DFT results

tetragonal zircon BiVO₄, +1.6% biaxial (100) strain at constant perpendicular cell length | HSE06 | calculated minimum direct band gap: 4.014 eV | energy relative to the unstrained structure: 6.824 meV/atom | average in-plane normal stress (+ tensile, − compressive): 4.552 GPa
Co₄As₄Te₃Se in R3, No. 146, cell parameters taken from Ir₄As₄Te₃Se | B3PW91 | calculated minimum direct band gap: 1.737 eV
CF₄ in Cmc2₁, No. 36, external pressure of 3 GPa | HSE06+D3 | calculated minimum direct band gap: 12.34 eV
SrTaNO₂ in Ima2, No. 46 | GW (G0W0@PBEsol) | calculated minimum direct band gap: 1.781 eV; vs measured: SrTaNO2 (perovskite, I4/mcm): band gap 2.2 eV
N in R3̄c, No. 167 | DD-RSH-CAM | calculated minimum direct band gap: 15.02 eV; vs measured: N2 (Pa-3): optical gap 8.5 eV (film, 6 K, VUV absorption)
Li₂AgTaSe₂S₂ in Fmm2, No. 42 | LDA | calculated minimum direct band gap: 1.766 eV
chalcopyrite MgSiAs₂ | optB88-vdW | calculated minimum direct band gap: 1.274 eV; vs measured: optical gap 1.83 eV (at an unstated temperature)
C₁₂H₈AgN₅O₃ in C2, No. 5 | HSE06+D3 | calculated minimum direct band gap: 3.350 eV